Crystal  Space group  Theory  Calculated band gap [eV]  experimental value
potassium iodate  P212121  HSE06  4.31  KIO3 (P1): optical gap 4.02 eV (single crystal, 298 K, optical absorption edge)
CsSbO(OH)4  P-1  HSE06  5.44  -
LiGaGeS4  I-4  DD-r2SCANH with spin-orbit coupling  4.51  -
BeRh2O4  Fd-3m  DD-r2SCANH with spin-orbit coupling  2.90  -
ZrCuSiAs-type LaZnAsO  -  GW (G₀W₀@r2SCAN)  1.61  band gap 1.5 eV (tetragonal ZrCuSiAs-type, quoted from earlier work)
Nb5Mo2Re  P4/mmm  PBE  0.00  -
TlLuTe2  R-3m  HSE06  0.99  -
ordered Hf0.5Zr0.5Se1.5S1.5  Pm  HSE06  1.26  -
lithium hexafluoroniobate  Fm-3m  r2SCAN  5.96  -
Sr2Pt  Pnma  LDA  0.00  -
yttrium trichloride  P63/m  r2SCAN+rVV10  4.52  -
KAl(CN2)2  I4/mcm  HSE06  5.11  -
bismuthyl nitrate  Cm  HSE06  2.46  -
CoSbTe  P213  HSE06  0.85  -
lithium zinc antimonide  F-43m  HSE06  1.38  -
LuRu2Ge2  I4/mmm  r2SCAN  0.00  -